Crystal & Symmetry & Method & Remark & Formation energy [eV/atom] & experimental value \\
\hline
In$_{5}$As$_{4}$Sb & I-4m2 & SCAN & doubtful: it includes the strain energy of another functional's geometry & -0.3 & - \\
Ge2BiNbO6 & R3 & r2SCAN+rVV10 & - & -1.7 & - \\
cadmium mercury zinc sulfide (Cd$_{3}$Hg$_{2}$Zn$_{2}$S$_{7}$) & R3m & DFT (PBEsol) & - & -0.5 & - \\
P$_{2}$O$_{2}$Se & I4/mmm & DFT (r2SCAN) & - & -0.1 & - \\
sodium scandium bismuth oxide (NaScBi$_{2}$O$_{6}$) & R3 & BLYP & - & -1.8 & - \\
MgSiAs$_{2}$ & Pna2$_{1}$ & PET-MAD-S 1.6 (machine-learned potential) & - & -0.4 & - \\
La-Sc-Ga compound La$_{2}$ScGa$_{2}$ & Immm & DFT (r2SCAN) & - & -0.5 & - \\
Ca5NbO6 & C2/m & MS-PBEl & - & -2.5 & - \\
LiSi$_{2}$P$_{3}$ & Imm2 & DFT (PBEsol) & - & -0.3 & - \\
Cu$_{2}$ScLuO$_{2}$S$_{2}$ & P4mm & DFT (PBEsol) & - & -2.0 & - \\
potassium sodium lithium telluride (K$_{2}$NaLiTe$_{2}$) & P-4m2 & WC & - & -1.0 & - \\
Zn$_{2}$Ca$_{2}$O$_{2}$SeTe & P3m1 & DFT (r2SCAN) & - & -1.9 & - \\
zirconium carbide (Zr$_{2}$C) & P-31m & hybrid DFT (HSE06) & - & -0.6 & - \\
SrCd4Se2S3 & Immm & DFT (r2SCAN) & - & -1.0 & - \\
Mg4CuAg3Sb4 & P-43m & DFT (PBEsol) & - & -0.3 & - \\
magnesium yttrium oxide (MgY$_{3}$O) & Pm-3m & r2SCAN+rVV10 & - & -1.4 & - \\
Ca$_{2}$SrNSb & P4/mmm & DFT (r2SCAN) & - & -1.2 & - \\
Y$_{4}$Se$_{3}$S & Pm-3m & DFT (LDA) & - & -2.0 & - \\
B11 TiAg & - & DFT (LDA) & - & -0.1 & formation enthalpy = -3.199 kJ/mol (powder, direct synthesis calorimetry) \\
TiMoIr3Co3 & P-4m2 & DFT (r2SCAN) & - & -0.3 & - \\
strontium indium oxide (Sr$_{2}$InO$_{4}$) & I4/mmm & DFT (r2SCAN) & - & -2.3 & - \\
vanadium silicide (V$_{2}$Si) & I4/mcm & r2SCAN+SOC & - & -0.5 & - \\
Hg$_{3}$Mg$_{3}$S$_{4}$Se$_{2}$ & P3m1 & hybrid DFT (HSE06) & - & -0.9 & - \\
Pt$_{2}$SSe$_{2}$Te & P3m1 & rVV10 & - & -0.3 & - \\